First-principles data

Q: What does DFT-LDA give for TiGe2TaO6 (P4/mmm)?
A: The calculated band gap is 0.00 eV.

Task: estimate the MACE-MPA-0 (machine-learned potential) result for ordered In0.5Ga0.5N (Pna21).
Answer: energy relative to the P-6m2 structure -278.8 meV/atom

Q: What does r²SCAN give for hcp Ru (P63/mmc)?
A: The density of states within about 0.2 eV of the Fermi level is 0.786 states/eV per atom.

Task: estimate the MACE-MPA-0 (machine-learned potential) result for ordered Ge0.5Si2Sn0.5C2 (P3m1) ((10-10) biaxial strain, ε = -1%).
Answer: volume 13.2 Å³ per atom

Task: estimate the HSE result for InAs ((001) biaxial strain, ε = -2%) (remark: doubtful: it includes the strain energy of another functional's geometry).
Answer: energy relative to the unstrained cell 7.784 meV/atom

Task: estimate the r²SCAN result for ordered Ge0.5Si0.5O2 (I-4) ((110) plane strained biaxially by +2.4%, remaining dimensions unchanged).
Answer: mean electron effective mass 0.54 electron masses

Task: estimate the WC result for NaCl-type GaN.
Answer: calculated smallest direct gap 2.744 eV
As measured, GaN (wurtzite, P63mc) has a band gap of 3.4 eV (at Γ).

Task: estimate the GGA-PBE result for ZrPbO3 (P4mm) ((100) biaxial strain, ε = +1.2%).
Answer: energy relative to the unstrained cell 2.610 meV/atom and mean in-plane stress, positive in tension 2.211 GPa

Q: What does PBE+D3(BJ) give for InS (P63/mmc) (started as NiAs type)?
A: The volume is 22.2 Å³ per atom.
In experiments on InS (Pnnm), the volume is 23.29 Å³/atom (diffraction).

Q: What does GGA-PBE give for AlAg2Sc (Fm-3m)?
A: The lattice constant a is 6.610 Å, the density is 6.615 g/cm³ and the mean distance to the nearest neighbour is 2.862 Å.
When it is measured, a = 6.564 Å.

Task: estimate the PBE+D3(BJ) result for Ta2NiP3F3 (Cm).
Answer: volume 16.0 Å³ per atom

Q: What does MACE-MPA-0 (machine-learned potential) give for a sheet of ordered W0.5Mo0.5O3 (uniaxial strain of +1.5% parallel to the shortest primitive vector, no Poisson relaxation)?
A: The energy relative to the unstrained cell is 2.094 meV/atom and the uniaxial stress, positive in tension is 2.477 N/m.

Task: estimate the GGA-PBEsol result for SnCdCu2O4 (C2/m) ((001) biaxial strain, ε = +1%).
Answer: lattice constant a 11.92 Å, lattice constant b 3.275 Å, lattice constant c 5.844 Å, density 6.278 g/cm³, mean distance to the nearest neighbour 1.928 Å and strain normal to the (001) plane -1.111 %

Q: What does DFT-LDA give for Nb4VN5 (I4/mmm)?
A: The density of states within about 0.2 eV of the Fermi level is 0.592 states/eV per atom, the spin polarisation near the Fermi level is 15.10 % and the largest spin moment on one atom is 0.929 μB.

Q: What does GGA-PBE give for ZrHf2O6 (P-3m1) (remark: doubtful: it includes the strain energy of another functional's geometry)?
A: The formation energy is -3.36 eV per atom.

Task: estimate the GGA-PBEsol result for anatase (TiO2) (under uniaxial strain of +1% in the [110] direction).
Answer: volume 11.3 Å³ per atom
As measured, unstrained TiO2 (I41/amd) has a volume of 11.17 Å³/atom (diffraction).

Task: estimate the MACE-MPA-0 (machine-learned potential) result for Ni8CoFe2Mn (Pmmm).
Answer: shear modulus (Hill average) 99.49 GPa, Young's modulus (Hill average) 255.2 GPa, Poisson's ratio (Hill average) 0.282, longitudinal speed of sound in a polycrystal 6.203 km/s, transverse speed of sound in a polycrystal 3.416 km/s and elastic Debye temperature 505.4 K

Task: estimate the GGA-PBE result for Li2GeWO6 (R-3) ((10-10) plane strained biaxially by +3.6%, remaining dimensions unchanged).
Answer: mean distance to the nearest neighbour 1.961 Å, shortest distance from O to its first shell of neighbours 1.917 Å and longest distance from O to its first shell of neighbours 2.091 Å

Q: What does PET-MAD-S 1.6 (machine-learned potential) give for ordered Cd0.2Hg0.8Se (I-4m2)?
A: The formation energy is -0.36 eV per atom.

Q: What does PET-OMat-S (machine-learned potential) give for ordered Ga0.8Al0.2As0.4Sb0.6 (R3m)?
A: The volume is 27.6 Å³ per atom.

Task: estimate the GGA-PBE result for rhombohedral KAsF6 (remark: doubtful).
Answer: lowest optical phonon at the zone centre (negative if imaginary) 32.69 cm⁻¹

Q: What does r²SCAN give for CaCH2O3Cl (C2/m) ((001) biaxial strain, ε = -1.5%)?
A: The energy relative to the unstrained cell is 2.915 meV/atom and the mean in-plane stress, positive in tension is -2.389 GPa.

Task: estimate the PBE+D3 result for GaCaLiAs2 (P3m1) (remark: doubtful).
Answer: shear modulus (Hill average) 33.04 GPa, Young's modulus (Hill average) 81.21 GPa, elastic constant C11 94.93 GPa, elastic constant C12 31.20 GPa, elastic constant C13 25.49 GPa and elastic constant C33 95.69 GPa

Q: What does MACE-MPA-0 (machine-learned potential) give for Ta2ZrSi3 (P-3m1)?
A: The bulk modulus is 126 GPa.

Q: What does GGA-PBE give for NbAlPb2O6 (P4/mmm) (remark: doubtful)?
A: The mean electron effective mass is 0.40 electron masses.

Q: What does HSE give for TiGeO4 (Cmmm)?
A: The calculated band gap is 2.91 eV.

Q: What does bond-order (force field) give for zinc-blende CdTe (F-43m) (+1% uniaxial strain along [111], other dimensions held) (remark: without LO-TO splitting)?
A: The highest zone-center phonon frequency is 182 cm⁻¹.
When unstrained CdTe (F-43m) is measured, the highest zone-centre phonon is 141 cm⁻¹ (Raman scattering).

Q: What does optB88-vdW give for hcp Co?
A: The net magnetic moment is 1.57 μB per atom.
Measurements on it find a saturation moment per atom of 1.72 μB (bulk).

Q: What does PET-OMat-S (machine-learned potential) give for AlScTe2H2 (Pmm2) (external pressure of 16 GPa) (remark: doubtful: it relaxed to a cell whose proportions differ from the given one's by over 8%)?
A: The volume is 14.0 Å³ per atom.

Q: What does rev-vdW-DF2 give for ordered SnSe0.5Te0.5 (Amm2) ((001) biaxial strain, ε = -3%)?
A: The energy relative to the unstrained cell is 21.74 meV/atom and the mean in-plane stress, positive in tension is -4.098 GPa.

Task: estimate the GGA-PBEsol result for AlLuO3 (P63/mmc) ((10-10) biaxial strain, ε = -1.5%).
Answer: calculated band gap 3.43 eV

Q: What does revTPSS give for InB3P4 (P-43m)?
A: The lowest optical phonon at the zone centre (negative if imaginary) is 118.8 cm⁻¹.